Computed values

InAl$_{3}$PAs$_{3}$ (space group Pm), -1.6% uniaxial deformation along [001] by PBE+D4 => electron effective mass 0.28 m_e
ZnTe (space group F-43m), (110) in-plane biaxial strain of +1.5% by DFT-PBE => atomic volume 30.1 Å^3/atom; vs measured: unstrained ZnTe (F-43m): volume = 28.08 Å³/atom (diffraction)
Mn$_{2}$Pd (space group P-3m1) by DFT-PBEsol (remark: doubtful) => density of states within about 0.2 eV of the Fermi energy 1.163 states/eV per atom, avg. Fermi velocity v$_{F}$ 3.165 10⁵ m/s
Ta$_{2}$Mo$_{2}$O$_{11}$ (space group R-3m), at 4 gigapascals by MACE-MPA-0+D3(BJ) (machine-learned potential) => atomic volume 14.3 Å^3/atom
Ba$_{2}$HfZrO$_{6}$ (space group Fm-3m), (001) in-plane biaxial strain of -1% by DFT-PBEsol => atomic volume 14.3 Å^3/atom
Fe$_{5}$Co$_{3}$Pt$_{2}$ (space group P4/mmm) by PET-OMat-S (machine-learned potential) => shear modulus (VRH average) 73.09 GPa, Young's modulus (Voigt–Reuss–Hill average) 194.5 GPa, elastic tensor component C$_{11}$ 265.0 GPa, elastic tensor component C$_{12}$ 136.7 GPa, elastic tensor component C$_{13}$ 166.3 GPa, elastic tensor component C$_{33}$ 255.5 GPa
GdMn2Sb2 (space group P-3m1), at 6 GPa by DFT-PBE => electronic density of states at the Fermi level N(E$_{F}$) 0.657 states/eV per atom, degree of spin polarisation around E$_{F}$ -20.47 %, largest single-site spin moment (m$_{max}$) 6.790 μ_B
Ag5InSnSb (space group Pmm2), -3% biaxial strain in the (001) plane by SCAN => density of states within about 0.2 eV of the Fermi energy 0.294 states/eV per atom
TiCu$_{3}$O$_{4}$ (space group P2/m), at 1.5 gigapascals by DFT-r2SCAN => largest single-site spin moment (m$_{max}$) 0.617 μ_B
Cd2AsBr (space group P3m1), on the lattice of Cd2AsI by PBE+D3(BJ) (remark: doubtful) => elastic tensor component C$_{13}$ 2.99 GPa, elastic tensor component C$_{33}$ 9.16 GPa, elastic tensor component C$_{44}$ 3.19 GPa
NbPI (space group P-6m2), using the NbPBr cell parameters by PBE+D3(BJ) => average distance from each atom to its closest neighbor 2.634 angstrom, mean I-site bond distance (CN = 3) 2.774 angstrom
Pb$_{4}$SSe$_{3}$ (space group R-3m), +2% uniaxial deformation along [11-20] by SevenNet-0 (machine-learned potential) => strain energy 1.308 meV/atom, longitudinal stress in uniaxial tension (+) or compression (−) 0.715 GPa
VRu$_{2}$TaO$_{8}$ (space group Cmm2), using the VNb$_{2}$TaO$_{8}$ cell parameters by LAK => density of states within about 0.4 eV of the Fermi energy 0.373 states/eV per atom, degree of spin polarisation around E$_{F}$ -22.54 %, largest single-site spin moment (m$_{max}$) 1.199 μ_B
Na2Li2OSe (space group R-3m) by DFT-PBEsol => ΔH$_{f}$ -1.07 eV per atom
Li$_{2}$SrTa$_{2}$O$_{7}$ (space group I4/mmm), +1.5% uniaxial deformation along [001] by PET-OMAD-S+D3(BJ) (machine-learned potential) => atomic volume 11.5 Å^3/atom; vs measured: unstrained Li2SrTa2O7 (I4/mmm): volume = 11.83 Å³/atom (diffraction)
Pb$_{8}$Cd$_{2}$S$_{5}$Te$_{5}$ (space group Cm), -1% uniaxial deformation along [100] by SevenNet-0 (machine-learned potential) => atomic volume 30.5 Å^3/atom